## triclinic FeRh₂S₄ in P1̄
DFT-r2SCAN results
volume: 16.7 Å³ per atom

## Ca3GeO in Imma, -1% uniaxial strain along [100]
DFT-r2SCAN results
volume: 20.7 Å³ per atom
measured: unstrained Ca3GeO (Pm-3m): volume = 21.14 Å³/atom (diffraction)

## Tl2SnCl6 in Fm-3m, +1.5% biaxial strain in the (001) plane
MS2 results
volume: 28.2 Å³ per atom
measured: unstrained Tl2SnCl6 (Fm-3m): volume = 27.53 Å³/atom (diffraction)

## L12 TiAl3 in Pm-3m
DFT (LDA) results
volume: 15.0 Å³ per atom

## trigonal La₃LuSc₂O₉ in P3m1, biaxial ε_∥ = -2%, (0001) plane
DFT-HSE06 results
volume: 13.8 Å³ per atom

## rhombohedral Al₄B₃P₃As₄ in R3m
DFT-PBEsol results
volume: 17.8 Å³ per atom

## trigonal ZrVN₂ in P3m1
MACE-MPA-0 (machine-learned potential) results
volume: 10.5 Å³ per atom

## tetragonal Ta₅WMn₄ in P4/mmm, pressurized to 12 GPa
DFT-r2SCAN results
volume: 14.1 Å³ per atom

## trigonal K₂TiN₂ in P3̄m1, biaxial ε_∥ = -2.4%, (0001) plane
PET-OMat-S (machine-learned potential) results
volume: 18.2 Å³ per atom

## NaNdO2 in R-3m
DFT-PBEsol results
volume: 14.7 Å³ per atom

## CsCd4Bi3 in P4/mmm
TM results
volume: 32.4 Å³ per atom

## ZrPt7 in Fm-3m
DFT-PBEsol results
volume: 15.5 Å³ per atom

## tetragonal MnFe₄Al₃ in P4/mmm
DFT-HSE06 results
remark: doubtful: it relaxed to a cell whose proportions differ from the given one's by over 8%
volume: 13.8 Å³ per atom

## NbRu3O8 in C2/m, at 5 GPa
BEEF-vdW results
volume: 11.0 Å³ per atom

## tetragonal Mo₂VSi₂ in P4/mbm
DFT-PBEsol results
volume: 13.8 Å³ per atom

## AlCo3 in Pm-3m, spins parallel
vdW-DF2 results
volume: 12.1 Å³ per atom

## hexagonal Ni₃Sb in P6₃/mmc, pressurized to 10 GPa
DFT-PBEsol results
volume: 11.9 Å³ per atom
measured: Ni3Sb (Pmmn) at ambient pressure: volume = 13.02 Å³/atom (diffraction)

## orthorhombic Y₂LuZn₆Al₆ in Fmmm
PET-OMat-S (machine-learned potential) results
volume: 18.4 Å³ per atom

## cubic Li₃MgO in Pm3̄m
HSEsol+SOC results
volume: 13.5 Å³ per atom

## AlB2-type PuB₂, uniaxial strain ε = +3% along [0001]
DFT-PBEsol results
remark: not the ground state
volume: 11.2 Å³ per atom
measured: unstrained PuB2 (P6/mmm): volume = 11.57 Å³/atom (diffraction)

## monoclinic Ba₂Mg₂Sb₃ in C2/m
DFT-r2SCAN results
volume: 34.6 Å³ per atom

## hexagonal BaAuP in P6̄m2, uniaxial strain ε = +1.5% along [0001]
DFT (LDA) results
volume: 24.6 Å³ per atom

## vacancy-ordered double perovskite Rb2SeBr6 in Fm-3m
DFT-HSE06 results
volume: 34.6 Å³ per atom

## orthorhombic AgGaSe₂ in Aem2
MACE-MPA-0 (machine-learned potential) results
volume: 26.2 Å³ per atom
measured: AgGaSe2 (I-42d): volume = 24.42 Å³/atom (diffraction)